Simulation summary

formula; space group; case; functional; remark; result; lab value
S2 Sn1 Zn1; Pm; -4.5% biaxial strain in the (010) plane; rev-vdW-DF2; -; "unit cell dimension b 3.991 Å; cell length c 5.723 Å; calculated density 4.457 g/cm^3; ⟨d_NN⟩ 2.370 Å; shortest S nearest-neighbour distance 2.281 Å; d_max from S to its first coordination shell 2.305 Å"; -
As1 B3 In1 N3; Pmm2; -; PBE+D3(BJ); doubtful; unit cell dimension b 6.829 Å; -
Li4GeCO6; C2; at 12 GPa; r²SCAN; -; "unit cell dimension b 5.177 Å; cell length c 5.284 Å; calculated density 3.388 g/cm^3; ⟨d_NN⟩ 1.607 Å; shortest O nearest-neighbour distance 1.255 Å; d_max from O to its first coordination shell 1.884 Å"; -
ferruccite (NaBF4); -; -; GGA-PBE; doubtful; unit cell dimension b 6.359 Å; a = 6.842, b = 6.272, c = 6.795 Å (293 K, synchrotron powder XRD, on the paper's own axes)